## X2-Y2SiO5 (C2/c)
hybrid DFT (HSE06) results
calculated smallest direct gap: 6.48 eV
measured: optical gap 6.69 eV (8 K)

## rock-salt BaO (Fm-3m)
hybrid DFT (HSE06) results
calculated smallest direct gap: 3.31 eV
measured: smallest direct gap 3.98 eV (NaCl type, single crystal, 2 K, direct gap at X point)